Simulation summary

Experimentally, RhIn (Pm-3m) has a volume of 16.32 Å³/atom (diffraction). Within DFT (r2SCAN), CsCl-type RhIn in Pm-3m is found to have a volume of 16.5 Å^3/atom.
Hf3Nb3Si2 (hafnium niobium silicide) in R-3 (m/n superlattice, m = 2, n = 2) was studied in DFT (r2SCAN), where its volume equals 17.9 Å^3/atom.
Experiment gives NbCo2 (Fd-3m) a volume of 12.95 Å³/atom (diffraction). Within TM, the Nb-Co compound NbCo2 in Fd-3m is found to have a volume of 12.3 Å^3/atom.
Within DFT (LDA), Ta3Ag in P4/mmm is found to have a volume of 17.0 Å^3/atom.
Zr2WGe2 (zirconium tungsten germanide) in P4/mbm was studied in PET-MAD-S 1.6 (machine-learned potential), where its volume equals 17.7 Å^3/atom.
Measurements on HfB2 (P6/mmm) find a volume of 9.90 Å³/atom (diffraction). AlB2-type HfB2 in P6/mmm was studied in PET-OMat-S (machine-learned potential), where its volume equals 10.0 Å^3/atom.
Experiment gives AgGaO2 (Pna21) a volume of 13.59 Å³/atom (293 K, diffraction). alpha-AgGaO2 was studied in DFT (r2SCAN), where its volume equals 12.0 Å^3/atom.
Within DFT-PBEsol, CrFeIrPt in Pmm2 (1 + 1 superlattice) (remark: not the ground state; doubtful) is found to have a volume of 12.8 Å^3/atom.